First-principles data

AlBN$_2$ (Cm) by PBEsol => conduction-band effective mass 0.77 mₑ
SrNi$_2$As$_2$ (I4/mmm), neutral V$_\text{As}$ center, +1.2% biaxial strain in the (001) plane of the ordered structure, 25-atom supercell, referenced to the pure elements by SevenNet-l3i5 (machine-learned potential) => formation energy E$_f$ 1.48 eV
TaSi$_2$C$_2$Sn (Imm2), N$_\text{C}$ center (next to 4 Si), with 10% nitrogen by PBEsol => unit cell dimension a 2.991 angstrom, lattice parameter b 3.046 angstrom, c 18.95 angstrom, doped-site bond distance d$_{avg}$, averaged over the 4 nearest neighbours 1.889 angstrom, relative change in volume per atom -0.742 %
Pb$_6$S$_3$SeTe$_2$ (P2/m), (110) slab, slab thickness = 7.6 Å by PBE => surface energy per unit area 0.27 J/m²
AlTaO4 (C2/m), (001) surface, 18.5 Å film by PBE0@PBE => computed energy band gap 6.45 eV
In$_2$Ga$_2$SSe$_3$ (Cm), two-dimensional structure, thickness 1 layer by r2SCAN+D3(BJ) => mean nearest-neighbour (NN) spacing 2.509 angstrom, thickness between the outermost atoms 5.120 angstrom, unit cell dimension a 3.841 angstrom, lattice parameter b 6.645 angstrom
InGaNSb (P3m1) by PBEsol => computed energy band gap 0.00 eV
BiSbSe$_2$Te (R3m) by PBEsol+D3(BJ) => conduction-band effective mass 0.12 mₑ
ScBi$_2$SbTe$_6$, two-dimensional structure by PBEsol (remark: doubtful) => CBM depth below vacuum 4.03 eV
NbWS$_4$, two-dimensional structure by PBE => DOS within ~0.4 eV of E$_F$ 0.434 states/eV per atom
zinc-blende AlN, neutral Li$_\text{i}$ center, 32-atom simulation cell by MS2 => computed maximum bandgap in the neighbourhood of the Fermi energy 3.539 eV, computed energy of the lowest unoccupied state relative to the highest occupied state 0.000 eV; vs experiment: undoped AlN (zincblende, F-43m): band gap = 5.34 eV
GeSi$_2$N$_4$ (P2$_1$/m), (010) slab, slab thickness = 7.5 Å by LDA => computed energy band gap 0.83 eV
Sb$_2$Ge$_3$O$_9$ (P6$_3$/m), two-dimensional structure, thickness 1 layer by r2SCAN+D3(BJ) => CBM depth below vacuum 1.95 eV
matlockite-type BaFCl (P4/nmm), S substituting for Cl, 1 in 8 by PBEsol => total magnetization of the cell 1 μ_B, largest on-site spin moment 0.455 μ_B
cassiterite (SnO$_2$), (001) slab, slab thickness = 6.4 Å by LDA => computed energy band gap 0.63 eV; vs experiment: bulk SnO2 (rutile, P42/mnm): band gap = 3.7 eV
Cs$_3$KAg$_4$O$_4$ (Imm2) by PBEsol => calculated density 5.105 g/cm3, mean nearest-neighbour (NN) spacing 2.310 angstrom, unit cell dimension a 6.058 angstrom, lattice parameter b 9.896 angstrom, c 10.13 angstrom, mean nearest-neighbour (NN) distance of cesium for a coordination number of 4 2.980 angstrom
SrCaSi (Pnma), (001) slab, slab thickness = 18.0 Å by HSE06@PBE => computed energy band gap 0.64 eV
Sn5S7Se3 (P3m1) by PET-OMat-S+D3(BJ) (machine-learned potential) => bulk modulus K 36 GPa
NaFeAs (P4/nmm), (100) slab, slab thickness = 9.7 Å by PBEsol (remark: doubtful) => surface energy per unit area 1.15 J/m²
FeCoPtNi (P4/mmm) by PBE => unit cell dimension a 3.768 angstrom, c 7.020 angstrom
Sn$_2$Si$_2$S$_2$TeSe$_5$, two-dimensional structure by PBE (remark: doubtful: it includes the strain energy of another functional's geometry) => E$_f$ -0.25 eV atom⁻¹
2H-Si$_{0.5}$Ge$_{0.5}$ by PBEsol => computed energy band gap 0.35 eV; vs experiment: Si0.5Ge0.5 (alloy, amorphous): optical gap = 1.43 eV (film, hydrogenated a-Si,Ge:H, about 50 at.% Ge, magnetron sputtered, Tauc plot)
vacancy-ordered double perovskite cesium hexachloroplatinate (Fm-3m) by r2SCAN => cell volume per atom 30.5 A^3/atom; vs experiment: volume = 29.41 Å³/atom (diffraction)
alpha-GeSe (Pnma), sheet, 3 layers by rVV10 => VBM depth below vacuum 4.81 eV; vs experiment: GeSe (orthorhombic (GeS-type, Pnma)): ionisation energy = 5.47 eV (photoemission)
Ti, (10$\bar{1}$0)-oriented slab, ≈10 Å thick, Ti → Ta substitution at the outermost Ti sites by PBE => DOS within ~0.2 eV of E$_F$ 1.559 states/eV per atom
ordered CdS$_{0.6}$Se$_{0.4}$ (R3m), neutral V$_\text{Cd}$ center (site 2 of 5), 30-atom simulation cell by PBEsol (remark: doubtful: the moment doesn't fit the electron count, so bands are partly filled on this k-mesh) => total magnetization of the cell 0.680 μ_B, largest on-site spin moment 0.089 μ_B
EuS (Fm-3m), (001) surface, 8.6 Å film by PBE (remark: doubtful: it includes the strain energy of another functional's geometry) => surface energy per unit area 0.45 J/m²
NiZnInSb (P3m1), (11$\bar{2}$0) slab, slab thickness = 4.2 Å by LDA => computed energy band gap 0.00 eV
GaAs by PET-OMat-S (machine-learned potential) => cell volume per atom 23.8 A^3/atom; vs experiment: volume = 22.59 Å³/atom (diffraction)
Be4Te3Se (P-43m) by PET-MAD-S 1.6 (machine-learned potential) => cell volume per atom 21.2 A^3/atom
EuAu5 (P6/mmm) by r2SCAN => largest on-site spin moment 6.521 μ_B; vs experiment: ordered moment = 7 μB (single crystal, for Eu, 2 K, saturation magnetisation)
MgCuP (Pnma), neutral V$_\text{Cu}$ center, relative to the pure elements, supercell of 24 atoms by MACE-MPA-0 (machine-learned potential) => formation energy E$_f$ 0.35 eV